[PBEsol] AlSb [F-43m], (110) surface, 4.4 Å film: ionization potential (IP) = 5.16 eV [experiment: ionisation energy 5.22 eV ((110) face)]
[RPBE] (11-20) 4H-ZnS surface [P63mc], film thickness 7.7 Å: ionization potential (IP) = 6.20 eV [experiment: ZnS (phase not stated): ionisation energy 7.5 eV]
[PBE] (0001) beta-Si3N4 surface, film thickness 7.3 Å: ionization potential (IP) = 5.76 eV
[LDA] BiSc3Se2Te3S, 2D form (remark: doubtful): ionization potential (IP) = 6.02 eV
[PBEsol] InGa2P3 [P3m1], (11-20) surface, 7.9 Å film: ionization potential (IP) = 5.32 eV
[PBE] (11-20) ordered AlP0.5Sb0.5 surface [R3m], film thickness 10.3 Å: ionization potential (IP) = 4.77 eV
[PBEsol] behierite (BTaO4), (110) facet, film thickness 4.4 Å: ionization potential (IP) = 7.93 eV
[HSE06@PBE] NaLi2H3 [P-3m1], (10-10) surface, 10.5 Å film: ionization potential (IP) = 4.23 eV
[PBE] (100) rutile GeO2 surface, film thickness 8.9 Å: ionization potential (IP) = 8.38 eV
[LDA] (11-20) ordered ZnS0.5Te0.5 surface [R3m], film thickness 6.1 Å: ionization potential (IP) = 5.71 eV
[PBEsol] (010) Ca4CTeI2 surface [C2/m], film thickness 6.2 Å: ionization potential (IP) = 2.31 eV
[PBEsol] (010) LaYO3 surface [P21/m], film thickness 7.5 Å: ionization potential (IP) = 4.29 eV
[PBEsol] (11-20) ordered In0.5Al0.5N surface [P3m1], film thickness 8.3 Å: ionization potential (IP) = 5.39 eV
[LDA] (110) ordered PbS0.5Se0.5 surface [P2/m], film thickness 7.4 Å: ionization potential (IP) = 5.07 eV
[r²SCAN+D4] Bi5SbSeTe8, neutral antisite selenium on the tellurium sublattice (site 3 of 8) in a sheet, 30-site supercell: ionization potential (IP) = 5.46 eV
[PBE] (010) Sb2STe2 surface [C2/m], film thickness 6.2 Å (remark: doubtful: the cells may differ in a second way, such as a distortion that only some of them made, so their differences needn't come from the stated change): ionization potential (IP) = 4.76 eV